Computed values

crystal & symmetry & method & remark & result & measured \\
\hline
B11 TiAu & P4/nmm & HSE06 & - & lattice parameter a 3.289 angstrom; unit-cell parameter c 6.178 angstrom & a = 3.33 Å (TiCu type (B11), room-temperature phase) \\
NaBO2 (sodium metaborate) & #167 & vdW-DF-cx & - & lattice parameter a 11.989 angstrom; unit-cell parameter c 6.374 angstrom & a = 11.93, c = 6.46 Å \\
Sr2CuO2Br2 & #139 & PBEsol & - & lattice parameter a 3.939 angstrom; unit-cell parameter c 17.560 angstrom & a = 3.991, c = 17.136 Å (single crystal, single-crystal X-ray diffraction) \\
EuO & Fm-3m & optB88-vdW & - & lattice parameter a 5.040 angstrom & a = 5.144 Å (298.15 K) \\
barium gadolinium indium telluride Ba2GdInTe5 & #36 & r²SCAN0 & - & lattice parameter a 4.569 angstrom; unit-cell parameter b 20.525 angstrom; unit-cell parameter c 14.281 angstrom & a = 4.501, b = 20.064, c = 14.078 Å (153 K, diffraction, on the paper's own axes) \\
cesium gadolinium zinc telluride CsGdZnTe3 & #63 & rVV10 & - & lattice parameter a 4.478 angstrom; unit-cell parameter b 16.645 angstrom; unit-cell parameter c 11.848 angstrom & a = 4.416, b = 16.715, c = 11.699 Å (153 K, X-ray diffraction, on the paper's own axes) \\
α-quartz-type GaAsO4 & P3121 & r2SCAN & - & lattice parameter a 4.999 angstrom; unit-cell parameter c 11.439 angstrom & a = 4.986, c = 11.375 Å (173 K, diffraction) \\
chalcopyrite zinc silicon arsenide & #122 & PBE & - & lattice parameter a 5.668 angstrom; unit-cell parameter c 11.046 angstrom & a = 5.61, c = 10.88 Å \\
ScCl3 (scandium chloride) & #148 & r²SCANh & - & lattice parameter a 6.412 angstrom; unit-cell parameter c 18.357 angstrom & a = 6.384, c = 17.78 Å (BiI3 type) \\
CrSb2 (chromium diantimonide) & #58 & PBE & - & lattice parameter a 6.039 angstrom; unit-cell parameter b 6.908 angstrom & a = 6.034, b = 6.866, c = 3.266 Å (polycrystal, X-ray diffraction, on the paper's own axes) \\
β-potassium sulfate & - & vdW-DF2 & - & lattice parameter a 7.540 angstrom; unit-cell parameter b 5.862 angstrom; unit-cell parameter c 10.198 angstrom & a = 7.489, b = 5.763, c = 10.073 Å (powder XRD, on the paper's own axes) \\
barium tantalum selenide Ba3Ta2Se9 & #14 & r²SCAN-L & - & lattice parameter a 7.416 angstrom; unit-cell parameter b 12.541 angstrom; unit-cell parameter c 17.717 angstrom; unit-cell angle β 97.06 ° & a = 7.358, b = 12.374, c = 17.593 Å (monoclinic Ba3TM2Se9 type, 273 K, single-crystal XRD, on the paper's own axes) \\
SbTeI & C2/m & r²SCANh & - & lattice parameter a 14.318 angstrom; unit-cell parameter b 4.283 angstrom; unit-cell parameter c 9.617 angstrom; unit-cell angle β 129.99 ° & a = 13.698, b = 4.229, c = 9.191 Å (monoclinic, single crystal, single-crystal XRD, on the paper's own axes) \\
scheelite-type lithium lutetium fluoride & - & PBE0 & - & lattice parameter a 5.133 angstrom; unit-cell parameter c 10.580 angstrom & a = 5.13, c = 10.55 Å \\
KFeO2 (potassium ferrite) & #61 & revPBE+D3 & - & lattice parameter a 5.583 angstrom; unit-cell parameter b 11.226 angstrom; unit-cell parameter c 16.005 angstrom & a = 5.577, b = 11.227, c = 15.89 Å (diffraction, on the paper's own axes) \\
CuHg(SeO3)2 & P21/c & revPBE+D3 & - & lattice parameter a 7.644 angstrom; unit-cell parameter b 10.473 angstrom; unit-cell parameter c 7.440 angstrom; unit-cell angle β 94.55 ° & - \\
B19 TiPt & Pmma & r²SCANh & - & lattice parameter a 4.591 angstrom; unit-cell parameter b 2.762 angstrom; unit-cell parameter c 4.851 angstrom & a = 4.55 Å (powder, X-ray diffraction, on the paper's own axes) \\
Fe3Si (triiron silicide) & #225 & vdW-DF3-opt2 & - & lattice parameter a 5.564 angstrom & a = 5.64 Å \\
K2Mo2O7 (potassium dimolybdate) & #2 & revPBE & it relaxed far from the starting structure & lattice parameter a 7.493 angstrom; unit-cell parameter b 7.653 angstrom; unit-cell parameter c 7.918 angstrom; lattice angle α 76.03 °; unit-cell angle β 72.04 °; unit cell angle ∠(a, b) 87.28 ° & - \\
trigonal Se & P3221 & r²SCAN0 & - & lattice parameter a 4.683 angstrom; unit-cell parameter c 4.873 angstrom & a = 4.366, c = 4.954 Å (powder, X-ray diffraction reference card) \\
La10OSe14 & #142 & MS2 & - & lattice parameter a 15.891 angstrom; unit-cell parameter c 21.014 angstrom & a = 15.888, c = 21.014 Å (153 K, diffraction) \\
MgB4 & Pnma & BLYP & - & lattice parameter a 5.595 angstrom; unit-cell parameter b 4.411 angstrom; unit-cell parameter c 7.370 angstrom & a = 5.464, b = 4.428, c = 7.472 Å (diffraction, on the paper's own axes) \\
AsI3 (arsenic triiodide) & #148 & r²SCAN+rVV10 & - & lattice parameter a 7.156 angstrom; unit-cell parameter c 20.419 angstrom & a = 7.19, c = 21.36 Å (trigonal, D0_5 type) \\
V6O13 (hexavanadium tridecaoxide) & #12 & r2SCAN & - & lattice parameter a 11.859 angstrom; unit-cell parameter b 3.659 angstrom; unit-cell parameter c 10.127 angstrom; unit-cell angle β 100.75 ° & a = 11.922, b = 3.68, c = 10.138 Å (on the paper's own axes) \\